Compound	Symmetry	System	experimental value	Functional	Calculated band gap Eg [eV]
ordered Sn0.5Si0.5O2(1 0 0) surface	Pmn2_1, #31	d_slab = 8.9 Å	-	TPSS	0.71
cubic SrTiO3	Pm-3m	-	band gap 3.2 eV (powder, photoelectrochemical photocurrent spectrum)	r2SCAN meta-GGA	2.26
monoclinic sodium hydroxide	-	-	-	HSE06 hybrid DFT	4.84
MoSeTe	P-3m1, #164	nanosheet, 2L	-	PBE+D3(BJ)	0.57